| Formula | Space group | System | experimental value | Functional | Remark | Result |
|---|---|---|---|---|---|---|
| hexagonal FeAs | P6_3/mmc, no. 194 | - | FeAs (orthorhombic MnP-type, Pnma): ordered moment 0.5 μB (powder, for Fe, 12 K, neutron diffraction) | GGA-PBEsol | not the ground state | N(E) within ~0.2 eV of EF 0.892 states/eV per atom; mean Fermi velocity ⟨vF⟩ 3.329 10⁵ m/s; spin polarization near the Fermi level -33.34 %; largest on-site spin moment 0.892 μ_B |
| rhombohedral Mg2LaAu2Ga2 | R-3m, no. 166 | - | - | LAK | - | N(E) within ~0.2 eV of EF 0.638 states/eV per atom |
| monoclinic HfWSiGe | P2_1/m, no. 11 | - | - | PBEsol+SOC | - | N(E) within ~0.2 eV of EF 0.437 states/eV per atom |
| trigonal Ta2W3Co4 | P-3m1, no. 164 | at the lattice parameters of Ta2W3Mo4 | - | HSE06 | - | N(E) within ~0.2 eV of EF 0.367 states/eV per atom; spin polarization near the Fermi level 30.45 %; largest on-site spin moment 2.055 μ_B |